DFT results

When a (11-20) slab of Cu2InScO4 (P-3m1, #164) (6.5 Å film) is calculated with HSE06, the theoretical Eg (direct) is 1.828 eV.
We ran HSEsol on a 2D sheet of ScSnSbTe4 (R3m, #160) (1 layer) and found that its theoretical Eg (direct) is 0.830 eV.
When a (110) slab of zincblende SiGe (F-43m, #216) (9.8 Å film, hydrogen-capped) is calculated with r2SCAN+rVV10, the theoretical Eg (direct) is 1.288 eV.
We ran PBE0@PBE on a (110) slab of HfS2 (I-42d, #122) (7.8 Å film) (remark: doubtful: the cells may differ in a second way, such as a distortion that only some of them made, so their differences needn't come from the stated change) and found that its theoretical Eg (direct) is 3.601 eV.
When ScGaS3 (P3m1, #156) is calculated with HSE06, the theoretical Eg (direct) is 2.330 eV.
When a (11-20) slab of Sc3InN4 (R-3m, #166) (8.1 Å film) is calculated with PBE, the theoretical Eg (direct) is 0.570 eV.
We ran HSE06@PBE on a 2D sheet of Sn2SSe (Amm2, #38) (3 layers) (remark: doubtful) and found that its theoretical Eg (direct) is 1.120 eV.
When a (100) slab of InGaN2 (Pmn21, #31) (10.0 Å film) is calculated with PBEsol, the theoretical Eg (direct) is 0.847 eV. When In0.5Ga0.5N (alloy, wurtzite, P63mc) is measured, the band gap is 1.75 eV (film, 295 K, optical absorption).
When the (010) surface of Ta2O5 (Cmmm) (13.1 Å film) is calculated with PBE, the theoretical Eg (direct) is 1.997 eV. Experimentally, bulk Ta2O5 (Amm2) has a band gap of 4.0 eV (powder, diffuse reflectance).
When a 2D sheet of Ge2SeTe (P21/m, #11) (1 layer) is calculated with HSE06@PBE, the theoretical Eg (direct) is 0.976 eV.
We ran r²SCAN on GeSi2N4 (P21/m) and found that its theoretical Eg (direct) is 4.415 eV.
When a (001) slab of KNa2AuO2 (Pnnm, #58) (7.9 Å film) is calculated with HSE06@PBE, the theoretical Eg (direct) is 2.549 eV.